DFT results

1. AuSn2 (Pbca): PBE density of states within about 0.4 eV of the Fermi level 0.395 states/eV per atom
2. (110)-oriented zinc-blende CdS surface, d_slab = 10.5 Å: HSE06@PBE calculated smallest direct gap 2.373 eV [experiment: bulk CdS (cubic, F-43m): band gap 2.41 eV]
3. diamond-cubic Ge (Fd-3m), (111) surface, 9.8 Å film, hydrogen-capped: PBEsol ionization potential 4.47 eV
4. cubic Na3SbSe4 (I-43m), S substituting for Se, 1 in 16: PBE+D3(BJ) calculated widest gap near the Fermi level 1.018 eV, calculated gap between filled and empty levels 0.910 eV
5. ordered Al0.75In0.25Sb0.25As0.75 (R3m, rhombohedral): PBE bulk modulus 57 GPa
6. FeMnP2S6 (C2, monoclinic): rev-vdW-DF2 lattice constant a 5.905 Å, lattice constant b 10.22 Å, lattice constant c 6.599 Å, density 3.194 g/cm³, mean distance to the nearest neighbour 2.140 Å, β of the conventional cell 107.5 °
7. (110)-oriented AlInCu surface (F-43m, cubic), d_slab = 10.8 Å: PBE mean distance to the nearest neighbour 2.622 Å, distance between the film's outermost nuclei 9.066 Å, shortest distance between two atoms 2.570 Å
8. CdI2-type MgBr2 (P-3m1): PBE+D3(BJ) formation energy -1.75 eV/atom [experiment: formation enthalpy -524.2 kJ/mol (powder, 298 K, solution calorimetry)]
9. SiS2, (110) slab, approx. thickness 14 Å, Se instead of the outermost S: PBE ionization potential 6.34 eV
10. HfWS2Te2 (P-6m2, hexagonal), substitutional phosphorus impurity at the tellurium site, 1 of 8 replaced: PBE+D3(BJ) density of states within about 0.4 eV of the Fermi level 0.404 states/eV per atom
11. Si2C (Imm2), (100) surface, 6.5 Å film: PBEsol electron affinity 4.82 eV
12. AlSb, (100) slab, approx. thickness 14 Å, As instead of the outermost Sb: PBE (remark: doubtful) density of states within about 0.2 eV of the Fermi level 0.418 states/eV per atom
13. SiO2, (100) slab, approx. thickness 8 Å, S instead of the outermost O: PBE calculated band gap 0.69 eV
14. La2YAlO6 (R-3), N substituting for O, 8.33% N: PBE lattice constant a 5.823 Å, lattice constant c 13.80 Å, mean distance from the doped site to its nearest neighbour 2.015 Å, change in volume per atom 0.961 %
15. Sn2Ge3Si3 (R3m), Ga substituting for Ge (next to 1 Si and 3 Sn), 8.33% Ga: PBEsol lattice constant a 4.079 Å, lattice constant c 40.60 Å, mean distance from the doped site to its 4 nearest neighbours 2.515 Å, change in volume per atom -0.249 %
16. (110)-oriented Heusler Co2MnSb surface, d_slab = 4.2 Å: PBEsol mean distance to the nearest neighbour 2.432 Å, distance between the film's outermost nuclei 2.524 Å, shortest distance between two atoms 2.388 Å
17. NbSiC2 (R3m), (11-20) surface, 4.8 Å film: r²SCAN+rVV10 density of states within about 0.2 eV of the Fermi level 0.237 states/eV per atom
18. ordered Ta0.5Nb0.5C (Pm, monoclinic): r2SCAN (remark: doubtful: the cells may differ in a second way, such as a distortion that only some of them made, so their differences needn't come from the stated change) density of states within about 0.4 eV of the Fermi level 0.436 states/eV per atom
19. MoTaTi2Se8 (Pmm2, orthorhombic), substitutional hafnium impurity at the titanium site (site 1 of 2), 1 of 4 replaced: rev-vdW-DF2 lattice constant a 3.450 Å, lattice constant b 12.75 Å, lattice constant c 5.983 Å, mean distance from the doped site to its 6 nearest neighbours 2.638 Å, change in volume per atom 1.615 %
20. InSc3YN5 (R3m, rhombohedral), substitutional oxygen impurity at the nitrogen site (site 5 of 5), 1 of 20 replaced: LDA calculated widest gap near the Fermi level 0.450 eV, calculated gap between filled and empty levels 0.000 eV
21. ordered Hf0.25Zr0.25Ti0.5O2 (Pm, monoclinic): PBEsol calculated widest gap near the Fermi level 2.759 eV, calculated gap between filled and empty levels 2.759 eV
22. (10-10)-oriented NbTa2P3 surface (P-62m, hexagonal), d_slab = 9.9 Å: PBEsol density of states within about 0.2 eV of the Fermi level 0.499 states/eV per atom
23. (010)-oriented MoHfP2 surface (Imm2, orthorhombic), d_slab = 8.6 Å: PBE mean distance to the nearest neighbour 2.478 Å, distance between the film's outermost nuclei 7.035 Å, shortest distance between two atoms 2.410 Å
24. ordered In0.75Ga0.125Al0.125N (P3m1, trigonal), neutral nitrogen vacancy (site 3 of 4), 32-atom simulation cell, with respect to the elemental phases: MACE-MPA-0+D3(BJ) (machine-learned potential) formation energy 2.13 eV
25. (10-10)-oriented FePt surface (R-3m, rhombohedral), d_slab = 4.7 Å: PBEsol magnetic moment 1.72 μB/atom
26. (110)-oriented ordered Sc0.6Al0.4N surface (I4/mmm, tetragonal), d_slab = 6.5 Å: PBEsol surface energy 1.18 J/m2
27. hcp Co (P63/mmc, hexagonal): PBE magnetic moment 1.60 μB/atom [experiment: saturation moment per atom 1.715 μB (single crystal, Magnetic balance from -183 degC up)]
28. SnIn (C2/m, monoclinic): PBEsol shortest distance between two atoms 3.299 Å
29. ordered Ge0.5Si0.5O2 (Pc, monoclinic): PET-OMAD-S (machine-learned potential) volume 15.1 Å³/atom
30. In, (001) slab, approx. thickness 11 Å, Cu instead of the outermost In: PBEsol (remark: doubtful: the k-mesh, or the interpolation on it, may be too coarse) density of states within about 0.2 eV of the Fermi level 0.403 states/eV per atom
31. Bi3SbTe6 (Pm, monoclinic), 2D form, 2-layer stack: HSE06@PBE (remark: doubtful) ionization potential 4.96 eV
32. (001)-oriented NiS surface (Fm-3m, cubic), d_slab = 9.3 Å: PET-OMat-S (machine-learned potential) surface energy 0.23 J/m2